We ran PET-MAD-S 1.6 (machine-learned potential) on Mg2BVO6 (R3, no. 146) and found that its elastic constant C44 is 47.68 GPa, its Poisson's ratio (Hill average) is 0.266, its longitudinal speed of sound in a polycrystal is 8.072 km/s, its transverse speed of sound in a polycrystal is 4.558 km/s and its elastic Debye temperature is 712.7 K. We ran LDA on beta-Cu2HgI4 (I-42m, no. 121) and found that its calculated smallest direct gap is 0.738 eV. In experiments on Cu2HgI4 (I-42m), the band gap is 1.96 eV (film, optical measurement). When an isolated sheet of ZnO (biaxially strained in plane by +0.75%) is calculated with PBEsol, the ionization potential is 4.3 eV. We ran PBE on Ni2Cu3Al (Pm) (+2.4% biaxial strain in the (001) plane) and found that its lattice constant a is 4.469 Å, its lattice constant b is 2.689 Å, its lattice constant c is 12.39 Å, its density is 7.473 g/cm³, its mean distance to the nearest neighbour is 2.511 Å and its shortest distance from Ni to its first shell of neighbours is 2.447 Å. We ran r2SCAN on GeMoO5 (Pmn21, no. 31) (+3% axial strain in the [010] direction) and found that its density of states within about 0.4 eV of the Fermi level is 0.160 states/eV per atom. We ran PBEsol on InCu7O4 (C2/m, no. 12) (biaxially strained by +1.5% in the (001) plane) (remark: without LO-TO splitting) and found that its highest zone-center phonon frequency is 649 cm⁻¹. We ran PBEsol on Zr2CoAuSn2 (R3m, no. 160) and found that its hole mass (harmonic mean over directions) is 0.509 m_e, its shear modulus (Hill average) is 65.88 GPa, its Young's modulus (Hill average) is 169.5 GPa, its elastic constant C11 is 213.8 GPa and its elastic constant C12 is 95.07 GPa. We ran MACE-MPA-0 (machine-learned potential) on LiPt (Pm-3m) and found that its bulk modulus is 105 GPa. We ran SCAN on Ga2NI (P-6m2, no. 187) and found that its density of states within about 0.2 eV of the Fermi level is 0.154 states/eV per atom. We ran PBE+D3(BJ) on CaH2O2 (P-3m1) (+4.5% biaxial strain in the (0001) plane, other dimensions held) and found that its mean distance to the nearest neighbour is 1.265 Å, its shortest distance from H to its first shell of neighbours is 0.974 Å and its longest distance from H to its first shell of neighbours is 0.974 Å. We ran rSCAN on Fe6CoPtNi2 (P4mm, no. 99) and found that its net magnetic moment is 2.1 μB per atom. We ran revPBE on GaP (biaxially strained by +2% in the (110) plane) and found that its mean electron effective mass is 0.20 electron masses. Experiment gives GaP (F-43m) an electron mass of 0.25 m_e (n-type, cyclotron mass, B along [100], pulsed-field cyclotron resonance). When MnCo (P4/mmm, no. 123) (biaxially strained by -3% in the (110) plane) is calculated with PBEsol, the lattice constant a is 2.414 Å, the lattice constant c is 3.365 Å, the density is 9.663 g/cm³, the mean distance to the nearest neighbour is 2.360 Å, the shortest distance from Co to its first shell of neighbours is 2.360 Å and the longest distance from Co to its first shell of neighbours is 2.433 Å. When CuIn (Pm-3m, no. 221) is calculated with r2SCAN, the density of states within about 0.2 eV of the Fermi level is 0.382 states/eV per atom and the mean Fermi velocity is 10.88 10⁵ m/s. When BaSnF6 (R-3) is calculated with PBE, the volume is 23 Å³ per atom. We ran HSE06 on BaInO2I (Cmcm) and found that its calculated band gap is 3.8 eV. We ran PBEsol on Pb2Cd3S4Se (Imm2, no. 44) and found that its volume is 29 Å³ per atom. We ran HSE06@PBE on α-cristobalite GeO2 (P41212, no. 92) and found that its calculated band gap is 5.3 eV. Experimentally, GeO2 (rutile, P42/mnm) has a band gap of 4.68 eV. When ordered Sn0.25Si0.75O2 (P3m1, no. 156) is calculated with MACE-MPA-0+D3(BJ) (machine-learned potential), the volume is 20 Å³ per atom. We ran PET-OMat-S (machine-learned potential) on VMoN2 (R-3m) and found that its formation energy is -0.6 eV per atom. We ran PBE on ordered Ta0.5Nb0.5Fe2In (R-3m, no. 166) (biaxially strained by +2.4% in the (0001) plane) and found that its lattice constant a is 4.433 Å, its lattice constant c is 20.88 Å, its density is 10.19 g/cm³, its mean distance to the nearest neighbour is 2.602 Å, its shortest distance from Ta to its first shell of neighbours is 2.589 Å and its longest distance from Ta to its first shell of neighbours is 2.707 Å. We ran HSE06@PBE on KLaZr2O6 (I-42m, no. 121) and found that its calculated band gap is 5.6 eV. When ordered Si0.5Ge2.5P4 (Pm, no. 6) is calculated with r²SCAN+D3(BJ), the calculated band gap is 0.0 eV. When t-HfO2 is calculated with HSE06, the calculated band gap is 6.3 eV. Experimentally, HfO2 (phase not stated) has a band gap of 5.8 eV (approximate value). We ran PBEsol on LaH2F (P6/mmm, no. 191) (-0.8% axial strain in the [11-20] direction) and found that its energy relative to the unstrained cell is 0.428 meV/atom and its uniaxial stress, positive in tension is -0.797 GPa. We ran PBEsol on dhcp Al (P63/mmc) and found that its elastic constant C13 is 59.43 GPa, its elastic constant C33 is 122.8 GPa and its elastic constant C44 is 27.13 GPa. We ran LDA on Na2O (Fm-3m, no. 225) (-2.4% axial strain in the [111] direction) and found that its lowest optical phonon at the zone centre (negative if imaginary) is 254.7 cm⁻¹, its mean electronic relative permittivity is 3.119 and its long-wavelength refractive index (mean over directions) is 1.766. We ran PBEsol on MAX-phase Ti2AlN and found that its density of states within about 0.2 eV of the Fermi level is 0.459 states/eV per atom. When ErFe4B4 (P42/nmc, no. 137) is calculated with PBE, the volume is 10 Å³ per atom. We ran PBE on Ga5AlN6 (Cm, no. 8) and found that its calculated smallest direct gap is 2.055 eV. When Sn2SSe (Pmn21) (+2% biaxial strain in the (010) plane) is calculated with LDA, the calculated smallest direct gap is 0.913 eV. When tetragonal SiS2 (I-42d, no. 122) (-4.5% axial strain in the [100] direction) is calculated with SevenNet-l3i5 (machine-learned potential), the lowest optical phonon at the zone centre (negative if imaginary) is 100.6 cm⁻¹.